First-principles data

LaGaN$_{2}$ [P3$_{1}$21], -3.6% uniaxial strain along [0001], other dimensions held by hybrid DFT (HSE06) → calculated smallest direct gap 4.180 eV, hole mass (harmonic mean over directions) 1.238 m_e, energy relative to the unstrained cell 14.90 meV/atom, uniaxial stress, positive in tension -8.876 GPa
RbMnSb [P4/nmm] by BEEF-vdW → calculated smallest direct gap 0.866 eV
LaAuTe2 [R-3m] by hybrid DFT (HSE06) → calculated smallest direct gap 1.971 eV
Ca$_{2}$BiNbO$_{6}$ [C2/m] by DD-r2SCANH → calculated smallest direct gap 3.521 eV
SnZn$_{7}$S$_{7}$Se [P3m1] by B3PW91 → calculated smallest direct gap 1.811 eV, median energy of the optical transitions 6.932 eV
MgHgSe$_{2}$ [P-4m2] by DFT (r2SCAN) → calculated smallest direct gap 0.790 eV
Ga3Al2P4Sb [Cm] by hybrid DFT (HSE06) → calculated smallest direct gap 1.615 eV
C$_{2}$N$_{2}$Te [Cmce], at 3 GPa by PBE0-1/3 → calculated smallest direct gap 5.365 eV
C$_{2}$ZnN$_{2}$Se$_{2}$ [C2/m], at 0.5 GPa by LDA+U → calculated smallest direct gap 1.952 eV
Y$_{2}$O$_{2}$Te [I4/mmm], +2% biaxial strain in the (110) plane, other dimensions held by rSCAN → calculated smallest direct gap 2.585 eV
SiO$_{2}$ [C2/m] by hybrid DFT (HSE06) → calculated smallest direct gap 8.167 eV [measured: SiO2 (P42/mnm): optical gap 8.75 eV (single crystal, 290 K, optical absorption threshold)]
CdPb4Se5 [I4/mmm], +2% biaxial strain in the (110) plane by DD-PBE0 → calculated smallest direct gap 0.961 eV
Li$_{4}$SnSiS$_{6}$ [P1] by hybrid DFT (HSE06) → calculated smallest direct gap 3.654 eV, median energy of the optical transitions 7.961 eV
CdGa$_{4}$As$_{4}$Se [Cm] by DFT (r2SCAN) → calculated smallest direct gap 0.727 eV
C$_{4}$H$_{8}$N$_{2}$S$_{2}$ [C2/c] by r2SCAN+rVV10 → calculated smallest direct gap 4.053 eV
Ga3Se2S [P3m1] by SG4 → calculated smallest direct gap 0.938 eV